According to MACE-MPA-0 (machine-learned potential), La₄Zr₃O₁₂ [R3̄, no. 148] has a volume of 14.1 A^3/atom.

According to DFT-LDA, ordered Sn₀.₅Ge₀.₅O [Cm, no. 8] (remark: doubtful: it includes the strain energy of another functional's geometry) has a heat of formation of -1.29 eV/atom.

According to DFT-LDA, W3MoSi8 [C2/m] has a density of states within about 0.4 eV of the Fermi energy of 0.129 states/eV per atom.

According to GGA-PBE, CsCl-type RuAl (-2.4% (001) biaxial strain) has a volume of 13.2 A^3/atom. In the lab, unstrained RuAl (Pm-3m) shows a volume of 13.39 Å³/atom (diffraction).

At the GGA-PBEsol level, Cs₂SnBrI₅ [I4mm, no. 107] (+1.2% (001) biaxial strain) shows an out-of-plane strain ε⊥ for the (001) orientation of -1.267 %.

At the r2SCAN+D3(BJ) level, TeI₂ [P4₂/mnm, no. 136] shows a calculated direct band gap of 1.026 eV.

At the r2SCAN meta-GGA level, MnCoPtNi [Pmmm] shows a density of states within about 0.2 eV of the Fermi energy of 0.540 states/eV per atom, a spin polarisation in the vicinity of the Fermi level of -34.69 % and a highest spin moment of any atom of 3.711 Bohr magnetons.

At the Stillinger-Weber (force field) level, an isolated sheet of WMoS₃Se (in-plane uniaxial ε = +0.8%, ⊥ shortest lattice translation) shows a strain energy of 0.627 meV per atom and a uniaxial stress (tension positive) of 0.860 N/m.